r²SCAN predicts that In2 O1 [Pn-3m] has a cell volume per atom of 21 A^3/atom.
optB88-vdW predicts that Au1 Li1 Sn1 Zn1 [F-43m] (remark: doubtful) has a Fermi velocity averaged over the Fermi surface of 10.45 10⁵ m/s.
LDA predicts that B1 HfN has a near-Fermi-level density of states (DOS, window half-width ≈ 0.2 eV) of 0.298 states/eV per atom.
HSE06 predicts that Al1 B1 Ga1 N3 [P3m1] (at 7.5 GPa) has a calculated minimum direct band gap of 4.959 eV.
MACE-MPA-0 (machine-learned potential) gives La1 O3 Y1 [P3m1] a cell volume per atom of 15 A^3/atom.
PBE predicts that CoIrSi2 [P4/mmm] has a calculated band-gap energy of 0.0 eV.
AM05 gives YGa2AlP4 [Pm] (remark: doubtful: it includes the strain energy of another functional's geometry) an enthalpy of formation of -0.5 eV atom⁻¹.
In experiments on ZrO2 (P21/c), the band gap is 5.5 eV. PW91 gives baddeleyite (ZrO2) a calculated band-gap energy of 3.6 eV.